First-principles data

At the SOGGA level, RuNiPtIn (space group F-43m) shows a calculated band-gap energy of 0.00 eV. According to evGW0@r2SCAN, N (space group R-3c) has a calculated band-gap energy of 14.22 eV. Experiment gives N2 (Pa-3) an optical gap of 8.5 eV (film, 6 K, VUV absorption). At the GW (G0W0 from r2SCAN) level, O12 Si1 Sn1 W2 Zn2 (space group P-3) shows a calculated band-gap energy of 3.92 eV. According to LDA, 4H-germanium carbide (-4.5% uniaxial deformation along [0001]) has a calculated band-gap energy of 1.63 eV.